First-principles data

[DFT (PBEsol)] (110)-oriented ZnPdBaSb2 surface (P4/nmm), 9.5 Å film: surface formation energy = 0.71 J m-2
[hybrid DFT (HSE06)] SnIr2La5 (Fmmm), neutral Sn_i defect, 32-atom cell, from the pure elements (remark: doubtful: it includes the strain energy of another functional's geometry): formation enthalpy = -0.42 eV
[rev-vdW-DF2] SbP3S6 (Pmc2_1) (remark: doubtful: the cell and its end members may not have kept one structure): mixing energy relative to Sb2S3 and P2S3 in the Pnma structure = 29.46 meV per atom
[hybrid DFT (HSE06)] Au6Ag2In (C2/m), (010) surface, 8.3 Å film: calculated energy band gap = 0.00 eV
[HISS] thiospinel MnSc2S4 (remark: not the ground state): calculated largest gap near EF = 2.519 eV, calculated energy gap between occupied and unoccupied states = 2.519 eV, maximum atom-resolved spin moment = 4.542 μ_B; vs experimental value: ordered moment = 5.27 μB (cubic spinel, single crystal, for Mn, 1.38 K, single-crystal neutron diffraction refinement)
[DFT (r2SCAN)] NiRh3 (Pm-3m) (remark: doubtful: it includes the strain energy of another functional's geometry): formation enthalpy = 0.03 eV atom⁻¹
[DFT (r2SCAN)] Ni7Co2, (11-20) slab, about 8 Å thick ({211} on the underlying cubic axes), with Cu for the outermost Ni: vacuum work function = 4.62 eV
[DFT (r2SCAN)] (010)-oriented Mo4W3Ta surface (Immm), 6.7 Å film: vacuum work function = 4.82 eV
[hybrid DFT (HSE06)] Zr2Ti2C3 (C2/m), (001) surface, 5.3 Å film (remark: doubtful: it includes the strain energy of another functional's geometry): surface formation energy = 2.25 J m-2
[hybrid DFT (HSE06)] In4NP2As (P1), Ru_In defect (site 3 of 4), 1 in 16 (remark: doubtful: it includes the strain energy of another functional's geometry): substitutional energy = 1.98 eV
[MACE-MPA-0 (machine-learned potential)] CuNiLa2Si4 (Amm2), neutral Cu_Si defect (site 1 of 4), 32-atom cell, from the pure elements: formation enthalpy = 0.85 eV
[BEEF-vdW] In5NAs4 (I-4), neutral H interstitial, 30-atom cell, from the pure elements (remark: doubtful: it includes the strain energy of another functional's geometry): formation enthalpy = 0.94 eV
[DFT (PBEsol)] scheelite-type lutetium orthovanadate (I4_1/a), Sr_Lu defect, 1 in 4: substitutional energy = 3.85 eV
[DFT (r2SCAN)] SrCuO2 (Cmcm), W substituting for Cu, 1 in 8: unit cell dimension a = 3.625 angstrom, b lattice parameter = 16.11 angstrom, length of lattice vector c = 4.051 angstrom, average nearest-neighbor distance at the 4-coordinate dopant site = 1.874 angstrom, relative change in volume per atom = 3.710 %
[DFT (r2SCAN)] CaSrBa2Te4 (P2/m), As_Te defect (next to 3 Ba, 2 Ca and 1 Sr), 4.17% As: calculated largest gap near EF = 1.300 eV, calculated energy gap between occupied and unoccupied states = 0.433 eV
[r²SCAN+SOC] Nb3S5 (P1), Zr_Nb defect (site 3 of 6), 1 in 12 (remark: doubtful: it includes the strain energy of another functional's geometry): substitutional energy = -0.79 eV
[DFT (PBEsol)] cobalt sulphate (CoSO4) (Pnma), P_O defect (3-fold site), 1 in 32 (remark: not the ground state; doubtful): calculated largest gap near EF = 0.369 eV
[CAM-B3LYP] BiMg2Rb2As (Imma): calculated energy band gap = 3.56 eV
[DFT (PBEsol)] Pd9TaY2 (P4/mmm), neutral B_i defect, 24-atom cell, from the pure elements: formation enthalpy = 0.19 eV
[rVV10] SiSbTe3 (R-3), two-dimensional (2D) nanosheet, 4 layers: energy of cleavage = 0.40 J m-2
[EAM (force field)] Pt4Ni2CoFe (I4/mmm): Debye temperature (elastic) = 269.0 K
[DFT (r2SCAN)] (010)-oriented In2Ag2GeO6 surface (C2/m), 9.5 Å film: surface formation energy = 1.15 J m-2
[PBEsol+SOC] Rb2CrH5 (P4/mmm), Co substituting for Cr, 1 in 4 (remark: not the ground state): M_tot per cell = 9.008 μ_B, maximum atom-resolved spin moment = 2.903 μ_B, maximum magnitude of the site-projected orbital moment = 0.017 μ_B
[r²SCAN+D3(BJ)] Al5Ru6Mo (Immm): formation enthalpy = -0.68 eV atom⁻¹
[DFT (PBEsol)] HoOH (F-43m), (110) surface, 5.5 Å film: maximum atom-resolved spin moment = 3.825 μ_B
[DFT (r2SCAN)] ZnPt3V2 (P4/mmm): electronic DOS in a window of about ±0.2 eV centered on the Fermi energy = 0.568 states/eV per atom
[PET-OMAD-S (machine-learned potential)] GaAgPdPt (P4mm), neutral V_Ga defect, 32-atom cell, from the pure elements: formation enthalpy = 1.81 eV
[hybrid DFT (HSE06)] AuCs2As (Cmcm), neutral V_Au defect, 32-atom cell, from the pure elements (remark: doubtful: it includes the strain energy of another functional's geometry): formation enthalpy = 1.86 eV
[DFT (PBEsol)] mitrofanovite Pt3Te4, N_Te defect (site 2 of 2), 1 in 16: substitutional energy = 3.41 eV
[DFT (r2SCAN)] Ti3Zn2O (P4132), (001) surface, 5.1 Å film: mean nearest-neighbour (NN) spacing = 2.154 angstrom, geometric slab thickness excluding atomic radii = 4.332 angstrom, closest atom–atom distance = 1.929 angstrom
[r²SCAN+D4] (11-20)-oriented Hg3S2Se surface (P3m1), 8.4 Å film (remark: doubtful: the cells may differ in a second way, such as a distortion that only some of them made, so their differences needn't come from the stated change): electron affinity (EA) = 4.73 eV
[HSE03] (101)-oriented AlTa surface (I4_1/amd), 10.7 Å film: electronic DOS in a window of about ±0.2 eV centered on the Fermi energy = 0.557 states/eV per atom